Computed values

[r2SCAN+U] rhombohedral F3Fe (space group R-3c, No. 167): G = 37 GPa, elastic modulus = 74 GPa
[r2SCAN+D4] Bi2Se3 (space group C2/m, No. 12): bulk modulus B = 26 GPa; vs measured: Bi2Se3 (rhombohedral tetradymite, R-3m): bulk modulus 53 GPa (300 K, high-pressure powder XRD)
[r2SCAN+rVV10] YAu4P2F (space group Cmmm): ρ = 10.36 g/cm^3, E_compound − E_competing phases = 204 meV per atom, cohesive energy per atom = 4.35 eV atom⁻¹, DOS at EF = 0.18 per eV per atom
[r2SCAN] Ge3W4 (space group P4/nmm, No. 129): mean atomic volume = 15 A^3/atom
[r2SCAN] AlCa2Ni6O14 (space group P21/m, No. 11): G = 49 GPa, elastic modulus = 128 GPa
[r2SCAN] Co4Fe3 (space group R-3, No. 148): ΔHf = -0.2 eV atom⁻¹
[r2SCAN] K2Nb3O11Sb (space group C2/c, No. 15): mean atomic volume = 12 A^3/atom
[r2SCAN+rVV10] HgSnSr2 (space group Fm-3m, No. 225): ΔHf = -0.8 eV atom⁻¹
[r2SCAN+rVV10] BiCuO6V (space group P21/c, No. 14) (remark: the magnetic order is undecided): net magnetic moment μ = 0.1 μB/atom
[r2SCAN+U] Ti2O3 (space group C2/c): bulk modulus B = 181 GPa; vs measured: Ti2O3 (R-3c): bulk modulus 208 GPa
[r2SCAN+U] Li4Nb2Ni3O16Pd3 (space group P1, No. 1): largest atomic magnetic moment = 1.68 Bohr magnetons, saturation magnetic polarisation Js = 0.00 T, energy of the lowest non-ferromagnetic order relative to the ferromagnetic state = -2 meV per magnetic atom
[r2SCAN] N4SiZn4 (space group P31m, No. 157): ρ = 5.54 g/cm^3, E_compound − E_competing phases = 40 meV per atom, cohesive energy per atom = 3.71 eV atom⁻¹